{"compound": "KH2PO3S", "space_group": "Cm", "system": "+1% biaxial strain in the (010) plane", "method": "DFT-PBEsol", "volume [A^3/atom]": 14.3, "observed": "unstrained KH2PO3S (Cm): volume = 14.40 Å³/atom (293 K, diffraction)"}
{"compound": "zinc silicon nitride (ZnSiN2)", "space_group": "R3m", "method": "DFT (r2SCAN)", "theoretical band-gap energy [eV]": 1.13}
{"compound": "alpha-lithium aluminate", "method": "revPBE", "theoretical direct band gap [eV]": 6.618}
{"compound": "AgCd2CCl", "space_group": "Pmm2", "system": "P4mm-type ordering", "method": "PET-OMAD-S (machine-learned potential)", "volume [A^3/atom]": 17.7}